[r2SCAN+rVV10] berndtite (SnS2) (P-3m1, no. 164), neutral hydrogen interstitial (H_i), 27-atom supercell, S-rich conditions (remark: doubtful: it includes the strain energy of another functional's geometry): formation energy E_f = 0.95 eV
[HSE06] iron nickel germanide Fe5Ni6Ge, thin film exposing the (001) face, thickness ≈ 10 Å, indices referred to the ordered cell: WF = 4.47 eV
[optPBE-vdW] SrLa5In4 intermetallic (P4/mmm, no. 123), (1 1 0) facet, 8.3 Å thin film: D(E) averaged from about 0.2 eV below to about 0.2 eV above E_F = 1.413 states/eV per atom
[HSE06] Ag2SnSSe2 (0 1 0) (Cmc21, no. 36), 3.6 Å thin film: calculated electronic band gap = 1.96 eV
[r2SCAN] MnFe5PdNi3 intermetallic (P4mm, no. 99), molybdenum-for-iron substitution (MoFe) (site 2 of 5), with 20% molybdenum: unit-cell edge length a = 2.616 Å, unit cell dimension c = 18.21 Å, average bond length at the dopant site (12 nearest neighbors) = 2.638 Å, per-atom volume change ΔV/V_0 = 2.831 %
[bond-order (force field)] cadmium selenide CdSe (C2, no. 5): volume = 25.0 A^3/atom [lab value: CdSe (P63mc): volume = 28.05 Å³/atom (diffraction)]
[PBEsol] yttrium scandium indium nitride YSc2In3N6 (Pmmm, no. 47), phosphorus-for-nitrogen substitution (PN) (next to 2 In and 4 Sc), site fraction 1/12: substitution energy E_sub = 2.11 eV
[r2SCAN] Ni3Pt5Si8Ge8 (I4/mmm, no. 139): volume = 16.0 A^3/atom
[PBEsol] ZrS2 (Fd-3m): volume = 22.6 A^3/atom
[r2SCAN] Sc2GeTe4 (0 0 1) (P-1, no. 2), 12.8 Å thin film: surface energy = 0.84 J m⁻²
[PET-OMat-S (machine-learned potential)] Fe2MoMn (Immm): volume = 12.4 A^3/atom
[r2SCAN] TiGeO4 (Cmmm, no. 65): volume = 9.9 A^3/atom
[HSE06] ordered Sn0.25Ge0.75 (C2, no. 5), neutral tin vacancy defect (VSn) (site 1 of 2), periodic cell with 36 atoms: D(E) averaged from about 0.4 eV below to about 0.4 eV above E_F = 0.187 states/eV per atom
[HSE12s] ErRuAuSn intermetallic (I-4m2, no. 119): calculated electronic band gap = 0.00 eV
[r2SCAN] ordered Cd0.8Zn0.2S0.8Te0.2 (1 0 0) (I-4m2, no. 119), 4.1 Å thin film: electron affinity χ = 3.58 eV
[r2SCAN+rVV10] Cu4Al7NiO16 (Cmm2), close pair (remark: doubtful): D(E) averaged from about 0.4 eV below to about 0.4 eV above E_F = 0.270 states/eV per atom, spin polarisation of the electronic states near the Fermi level = -97.53 %, total spin moment per cell = 6 μ_B, highest spin magnetic moment among all atomic sites = 0.670 μ_B